Simulation summary

HSE06+D3 predicts that POClF2 [Pnma] has a theoretical band gap of 7.5 eV. r2SCAN gives Cu6Ga5 [No. 8] a theoretical band gap of 0.0 eV. HSEsol predicts that Rb2SiTe4 [No. 14] has a theoretical band gap of 2.4 eV. DD-RSH-CAM gives NaOCN [No. 160] a theoretical band gap of 8.9 eV. HSE06 gives MnSb4O12 [No. 1] a theoretical band gap of 3.1 eV. HSE06 predicts that BeAl2SiN4 [No. 31] has a theoretical band gap of 6.4 eV. r2SCAN predicts that paramontroseite VO2 has a theoretical band gap of 0.0 eV. Experiment gives VO2 (phase not stated) an optical gap of 0.6 eV (semiconducting low-temperature phase, approximate, gradual absorption edge, optical absorption). HSE06 gives Rb3SbSe3 [No. 198] a theoretical band gap of 3.1 eV. HSE06 predicts that CaAl2Si2-type BaMg2As2 [No. 164] has a theoretical band gap of 1.7 eV. HSE06 predicts that ZnAl2GeN4 [No. 121] has a theoretical band gap of 4.2 eV. HSE06 with spin-orbit coupling gives Tl2GeAs2S6 [No. 147] a theoretical band gap of 1.3 eV. optB86b-vdW gives Sc2SnSb [No. 63] a theoretical band gap of 0.0 eV. HSE06 predicts that OsGa3 [P42/mnm] has a theoretical band gap of 1.1 eV. r2SCAN+U gives CuNbO3 [No. 12] a theoretical band gap of 1.7 eV. Measurements on it find a band gap of 2.0 eV (approximate value). r2SCAN predicts that La2IrO6 [No. 14] has a theoretical band gap of 0.8 eV. HSE06 predicts that Hf15SiO32 [No. 115] has a theoretical band gap of 6.0 eV. r2SCANh predicts that SrCa2N2 [P-3m1] has a theoretical band gap of 2.7 eV. HSE06 gives PbTi2O6 [No. 12] a theoretical band gap of 2.4 eV. HSE06 gives Nd2Hf3O8Cl2 [Pbcn] (remark: 4f levels left out) a theoretical band gap of 6.2 eV. HSE06 predicts that BaPbO2 [C2/c] has a theoretical band gap of 2.6 eV. HSE06 gives La2MoO6 [No. 19] a theoretical band gap of 3.9 eV. When La2MoO6 (I-42m) is measured, the band gap is 3.65 eV (powder, absorption edge from reflection spectrum). HSE06 gives BaCaNI [No. 166] a theoretical band gap of 2.6 eV. G0W0 with spin-orbit coupling gives Ge2Te3 [No. 12] a theoretical band gap of 1.4 eV. HSE06 predicts that ZnGeAsP [No. 24] has a theoretical band gap of 1.6 eV. HSE06 predicts that Y3RuO7 [No. 38] has a theoretical band gap of 2.3 eV. HSE06 gives TlLaSe2 [No. 166] a theoretical band gap of 2.1 eV. DD-RSH-CAM with spin-orbit coupling gives brownmillerite-type Sr2In2O5 a theoretical band gap of 3.5 eV. PBEsol predicts that Fe3Co4Ga [P4/mmm] has a theoretical band gap of 0.0 eV. r2SCAN predicts that K4Zr5O12 [P-3m1] has a theoretical band gap of 3.7 eV. HSE06 gives K2NaAs [No. 194] a theoretical band gap of 0.8 eV. r2SCAN predicts that cubic pyrochlore Cd2Nb2O7 has a theoretical band gap of 2.6 eV. HSE06 with spin-orbit coupling gives CaZn2Sb2 [No. 164] a theoretical band gap of 0.3 eV. When it is measured, the band gap is 0.26 eV (polycrystal, thermal gap from the Seebeck maximum).